Computed values

According to GGA-PBEsol, ordered Hf0.5Zr0.5GeO4 [I-4, no. 82] (-1.5% strain applied along the [001] axis) has a mean transverse strain of 0.360 %.
As measured, LiCl (Fm-3m) at ambient pressure has a volume of 17.00 Å³/atom (diffraction). According to r2SCAN meta-GGA, rock-salt LiCl [Fm-3m] (at 1.5 GPa) has a volume of 15.9 Å³ per atom.
At the revPBE level, ordered Zr0.75Ti0.25O2 [P-4m2, no. 115] (at 5 GPa) shows a calculated band gap of 2.31 eV.
At the rigid-ion Morse (force field) level, CrFe3O6 [R3, no. 146] ((0001) biaxial strain, ε = -1%) shows an energy relative to the unstrained cell of 2.455 meV/atom and a mean in-plane stress, positive in tension of -4.140 GPa.